spinel MgRh₂O₄, compare: mixture / PBEsol / volume in PBEsol 11.07 Å³ per atom / formation energy in PBEsol -1.310 eV per atom [measured: volume 11.08 Å³/atom (diffraction)]
rhombohedral LiTh₄Sb₂Te₃ (R3̄m), compare: mixture / PBEsol / volume in PBEsol 30.07 Å³ per atom / formation energy in PBEsol -1.008 eV per atom
orthorhombic Ba₂Sc₂O₅ (Ima2), compare: mixture / PBEsol / volume in PBEsol 15.94 Å³ per atom / formation energy in PBEsol -3.223 eV per atom